Calculations on La2InSi (No. 123) (on the lattice of La2InGa) with PBEsol+D3(BJ) (remark: doubtful) yield a mean Fermi velocity of 2.718 10⁵ m/s.
With HSE06 hybrid DFT, we obtain for Pb2HgSn2S5 (No. 166) an energy of formation of -0.4 eV per atom.
With DFT (PBEsol), we obtain for Hf2N2S (No. 139) a static permittivity of 16.
Calculations on CsCdP (No. 194) with vdW-DF yield a lowest optical phonon at the zone centre (negative if imaginary) of 41.22 cm⁻¹.
Calculations on InGaB3P5 (No. 8) with r2SCAN+SOC yield a mean electron mass of 0.38 electron masses.
With HSE12s, we obtain for LaFeSi3 (I4mm) a bulk modulus of 125 GPa.
Calculations on CoRh3Sn8 (No. 89) with MACE-MPA-0 (machine-learned potential) yield a bulk modulus of 109 GPa.
Calculations on Cs2LiIrO6 (No. 225) with r2SCAN meta-GGA yield a mean electron mass of 0.99 electron masses.
Calculations on SrCuSeF (No. 129) (-2% uniaxial strain along [110]) with DFT (PBEsol) yield a volume of 17 Å³ per atom. Experimentally, unstrained SrCuSeF (P4/nmm) has a volume of 18.25 Å³/atom (diffraction).
Calculations on SrPb2SnO (No. 123) with r2SCAN meta-GGA yield an energy of formation of -0.9 eV per atom.
Calculations on CuAlS2 (R-3m) with r2SCAN meta-GGA yield a volume of 19 Å³ per atom. As measured, CuAlS2 (I-42d) has a volume of 18.38 Å³/atom (diffraction).
With HSE06 hybrid DFT, we obtain for SnFe3Ge2 (P6/mmm) (remark: without LO-TO splitting) a top optical phonon of 296 cm⁻¹.